Calculated properties

compound  symmetry  case  expt.  theory  remark  result
monoclinic Hf2ZrVMn2Si4  Cm  -  -  PET-OMat-S (machine-learned potential)  -  mean atomic volume 15.4 Å³ per atom
monoclinic Sb4STe5  Cm  freestanding sheet, 3-layer-thick film  -  r2SCAN+D4  -  computed direct gap E_g,dir 0.228 eV
Mg2Sc2MnS6  -  film, in (110) orientation,, ~10 Å thick, indexed on the ordered crystal's axes, outermost S replaced by Se  -  HISS  -  computed bandgap 2.78 eV
monoclinic InAl3P4  Cm  (010) surface plane, 5.9 Å thick film  -  DFT-HSE06  -  electron affinity (EA) 4.18 eV
tetragonal Sc5GeS4  I4/m  (100) surface plane, 8.2 Å thick film  -  r2SCAN+D3(BJ)-ATM  -  density of states within about 0.2 eV of the Fermi energy 0.438 states/eV per atom
CoPt3Ni3  R3m  (11-20) surface, 6.6 Å film  -  DFT-PBEsol  -  density of states within about 0.2 eV of the Fermi energy 1.498 states/eV per atom; spin polarisation in the vicinity of the Fermi level -52.91 %; largest local magnetic moment (spin contribution) 2.039 Bohr magnetons
D022 VPt3  I4/mmm  Ni substituting for Pt (site 1 of 2), 1 in 24  -  BEEF-vdW  doubtful: it includes the strain energy of another functional's geometry  substitutional energy 0.03 eV
monoclinic Sr2AuN  P21/m  (110) surface plane, 8.9 Å thick film  -  DFT (LDA)  -  ionisation energy 1.65 eV
trigonal CdZn5S2Se4  P3m1  substitutional phosphorus impurity at the selenium site (site 1 of 4), site fraction 1/12  -  DFT-PBEsol  -  computed maximum gap around the Fermi energy 0.965 eV; computed E_gap (HOMO-LUMO) 0.000 eV
monoclinic PtZn4Ag4  Cm  -  -  vdW-DF3-opt2  doubtful: it includes the strain energy of another functional's geometry  energy of mixing ΔE_mix (reference states: PtZn8 and PtAg8, both in space group I4/mmm) -50.59 meV/atom
tetragonal LaCu2Zn2  I4/mmm  neutral copper self-interstitial, supercell size: 25 atoms  -  DFT-HSE06  -  density of states within about 0.4 eV of the Fermi energy 0.488 states/eV per atom
MoPAs  Cmc21  (010) surface, 5.7 Å film  -  MACE-MPA-0 (machine-learned potential)  -  surface energy σ 0.76 J/m²
monoclinic Zr2TiGeO8  P2  substitutional aluminum impurity at the germanium site, site fraction 1/4  -  TASK  -  net μ_spin per cell 1 Bohr magnetons; largest local magnetic moment (spin contribution) 0.400 Bohr magnetons
orthorhombic Ru2NiCuAl4  Pmmm  -  -  DFT-PBEsol  -  density of states within about 0.4 eV of the Fermi energy 0.309 states/eV per atom
TaNb2P3  Cm  -  -  DFT (LDA)  -  computed E_gap (HOMO-LUMO) 0.000 eV
orthorhombic MgRh2Si  Cmcm  (001) surface plane, 14.0 Å thick film  -  PET-OMat-S (machine-learned potential)  -  surface energy σ 1.75 J/m²
LiNbO3-type MgTiO3  R3c  substitutional ruthenium impurity at the titanium site, site fraction 1/8  -  DFT-r2SCAN  -  cell length a 5.074 Å; lattice parameter c 13.74 Å; mean distance between the dopant and its 3 nearest neighbours 1.966 Å; relative change in volume per atom 0.158 %
monoclinic AlNbO4  C2/c  (010) surface plane, 10.1 Å thick film  -  LAK  doubtful: it includes the strain energy of another functional's geometry  surface energy σ 1.43 J/m²
rhombohedral Ag3TeSe3Cl  R3m  -  -  DFT-HSE06  -  cell length a 8.172 Å; lattice parameter c 11.95 Å; mass per unit volume 5.217 g/cm³; average distance from each atom to its closest neighbor 2.578 Å; mean separation ⟨d⟩ between chlorine and its 3 closest neighbors 2.646 Å
CaMgSb2  -  film, in (100) orientation,, approximately 9 Å in thickness, {100}-oriented in the parent tetragonal frame, cadmium in place of the outermost magnesium  -  DFT-PBEsol  -  electron affinity (EA) 3.92 eV
monoclinic V5S8  C2/m  substitutional rhodium impurity at the sulfur site (site 1 of 3), site fraction 1/16  -  DFT-r2SCAN  doubtful  net μ_spin per cell 15 Bohr magnetons; largest local magnetic moment (spin contribution) 1.947 Bohr magnetons
orthorhombic MgHgZnS3  Imm2  (100) surface plane, 7.9 Å thick film  -  SCAN  -  computed bandgap 1.85 eV
β-B3Si  -  -  band gap 2.0 eV (diffuse reflectance)  DFT-r2SCAN  -  computed maximum gap around the Fermi energy 1.536 eV; computed E_gap (HOMO-LUMO) 1.536 eV
brownmillerite Sr2In2O5  -  substitutional phosphorus impurity at the oxygen site (site 1 of 3), site fraction 1/20  -  rSCAN  -  net μ_spin per cell 1 Bohr magnetons; largest local magnetic moment (spin contribution) 0.367 Bohr magnetons
tetragonal Hf2ZrIr9  P4/mmm  substitutional palladium impurity at the iridium site (site 3 of 4), 5.56% Pd doping  -  DFT-r2SCAN  -  cell length a 3.949 Å; lattice parameter c 11.84 Å; mean distance between the dopant and its 12 nearest neighbours 2.791 Å; relative change in volume per atom 0.116 %
rhombohedral Sc4RhPd2Ga  R-3m  (10-10) surface plane, 4.0 Å thick film  -  HISS  -  workfunction 3.26 eV
orthorhombic CrPdAs  Pnma  (010) surface plane, 7.5 Å thick film  -  PBEsol+DMFT  -  maximum PM-phase persistent d-shell moment 4.252 Bohr magnetons; instantaneous d-shell moment (maximum over sites) 4.353 Bohr magnetons
monoclinic GaBNP  C2/m  freestanding sheet, 2-layer-thick film  -  r2SCAN+D3(BJ)-ATM  -  energy of cleavage 0.40 J/m²
Ga2SeS  -  substitutional bismuth impurity at the selenium site in a sheet, site fraction 1/8  -  HISS  -  computed maximum gap around the Fermi energy 1.504 eV; computed E_gap (HOMO-LUMO) 0.896 eV; net μ_spin per cell 1 Bohr magnetons; largest local magnetic moment (spin contribution) 0.268 Bohr magnetons
tetragonal Ti2V2GeSi  P4mm  substitutional tantalum impurity at the vanadium site, site fraction 1/8  -  DFT-r2SCAN  -  substitutional energy 0.46 eV
trigonal SrFe2O6  P-31m  -  -  DFT-PBEsol  not the ground state  mean atomic volume 12.3 Å³ per atom
orthorhombic CuPSe  Pnma  (001) surface plane, 10.7 Å thick film  -  HISS  -  density of states within about 0.2 eV of the Fermi energy 0.351 states/eV per atom